SevenNet-l3i5 (machine-learned potential) gives NaK5Se3 [P-62m, No. 189] (remark: without LO-TO splitting) a highest-frequency Γ mode without LO–TO splitting of 204 cm⁻¹.
DFT-PBE gives RuHfSe4 [P4/mmm, No. 123] (remark: without LO-TO splitting) a highest-frequency Γ mode without LO–TO splitting of 209 cm⁻¹.
PET-MAD-S 1.6 (machine-learned potential) gives SnSi5 [P3m1] (+1% biaxial strain in the (0001) plane, other dimensions held) (remark: without LO-TO splitting) a highest-frequency Γ mode without LO–TO splitting of 488 cm⁻¹.
In experiments on unstrained C (diamond, Fd-3m), the highest zone-centre phonon is 1332 cm⁻¹ (single crystal, T2g, Raman). r2SCAN+D3(BJ) gives C [Fd-3m] (-0.5% uniaxial strain along [110]) (remark: without LO-TO splitting) a highest-frequency Γ mode without LO–TO splitting of 1344 cm⁻¹.
PBE+D3(BJ) predicts that MoWS4 [P-6m2, No. 187] (+2.4% biaxial strain in the (0001) plane, other dimensions held) (remark: without LO-TO splitting) has a highest-frequency Γ mode without LO–TO splitting of 455 cm⁻¹.
r2SCAN+D4 gives InGaSSe [P3m1] (+3.6% biaxial strain in the (0001) plane) (remark: without LO-TO splitting) a highest-frequency Γ mode without LO–TO splitting of 287 cm⁻¹.
In the lab, unstrained Ge3N4 (Fd-3m) shows a highest zone-centre phonon of 854 cm⁻¹ (polycrystal, Raman). DFT (LDA) gives Ge3N4 [P31c] (+0.5% biaxial strain in the (0001) plane) (remark: without LO-TO splitting) a highest-frequency Γ mode without LO–TO splitting of 891 cm⁻¹.
DFT (LDA) predicts that As2Se3 [C2/m] (remark: without LO-TO splitting) has a highest-frequency Γ mode without LO–TO splitting of 242 cm⁻¹.
WC predicts that Ga5PAs4 [I-4, No. 82] (remark: without LO-TO splitting) has a highest-frequency Γ mode without LO–TO splitting of 355 cm⁻¹.
In the lab, unstrained HgSe (F-43m) shows a highest zone-centre phonon of 133 cm⁻¹ (90 K, Raman scattering). PET-OMat-S (machine-learned potential) gives tiemannite (HgSe) (+2.4% biaxial strain in the (001) plane) (remark: without LO-TO splitting) a highest-frequency Γ mode without LO–TO splitting of 112 cm⁻¹.
SevenNet-0 (machine-learned potential) predicts that a freestanding sheet of BSb (+1% biaxial strain in its plane) (remark: without LO-TO splitting) has a highest-frequency Γ mode without LO–TO splitting of 448 cm⁻¹.
When Si3N4 (P63/m) is measured, the highest zone-centre phonon is 1047 cm⁻¹ (Raman). DFT-PBEsol gives gamma-Si3N4 [Fd-3m] (remark: without LO-TO splitting) a highest-frequency Γ mode without LO–TO splitting of 953 cm⁻¹.
MACE-MPA-0 (machine-learned potential) predicts that a freestanding sheet of ScSbSTe2 (remark: without LO-TO splitting) has a highest-frequency Γ mode without LO–TO splitting of 272 cm⁻¹.
DFT-PBE gives GaLi3 [Fm-3m, No. 225] (remark: without LO-TO splitting) a highest-frequency Γ mode without LO–TO splitting of 374 cm⁻¹.
DFT-PBE gives Hg3S2Se [P-3m1] (on the lattice of Pb3S2Se) (remark: without LO-TO splitting) a highest-frequency Γ mode without LO–TO splitting of 107 cm⁻¹.
PBE+D3(BJ) predicts that SnCs2I6 [Fm-3m, No. 225] (remark: without LO-TO splitting) has a highest-frequency Γ mode without LO–TO splitting of 151 cm⁻¹.